1. clinocervantite (antimony tetroxide), uniaxial strain ∥ [100]: -3%: HSE06@PBE (remark: doubtful: the step to a band edge, which was taken from another method's bands, may not hold here) calculated band gap 3.43 eV; vs measured: unstrained SbO2 (Pna21): band gap = 3.26 eV (powder, UV-vis absorption at room temperature)
2. FePtPdNi in Pmmm, No. 47: PET-OMat-S (machine-learned potential) atomic volume 13.6 Å^3/atom
3. GaNbC₂ in P6₃mc, No. 186: DFT (PBEsol) (remark: doubtful: the gap is so narrow that the bands may be inverted) harmonic mean of the directional hole effective masses 0.704 mₑ
4. hexagonal close-packed yttrium: DFT (PBEsol) calculated density 4.731 g cm⁻³, mean nearest-neighbour (NN) spacing 3.476 angstrom, unit cell dimension a 3.595 angstrom, length of lattice vector c 5.575 angstrom, average distance from the Y site to its 12 nearest neighbors 3.536 angstrom; vs measured: density = 4.47 g/cm³, a = 3.648, c = 5.732 Å (α, 298 K)
5. cubic lead zirconate in Pm3̄m, No. 221: PET-OMat-S (machine-learned potential) bulk elastic modulus 155 GPa; vs measured: PbZrO3 (orthorhombic (I), Pbam): bulk modulus = 154 GPa (Birch-Murnaghan fit with K' fixed at 4, high-pressure X-ray diffraction)
6. Li2PbNAs in P4/mmm: PET-OMAD-S (machine-learned potential) bulk elastic modulus 60 GPa
7. TiSiO4 in P2: SevenNet-l3i5 (machine-learned potential) atomic volume 17.0 Å^3/atom
8. TaNb₄N₅ in R3̄m, No. 166, P = 16 GPa: DFT (PBE) N(E) within ~0.2 eV of E_F 0.431 states/eV per atom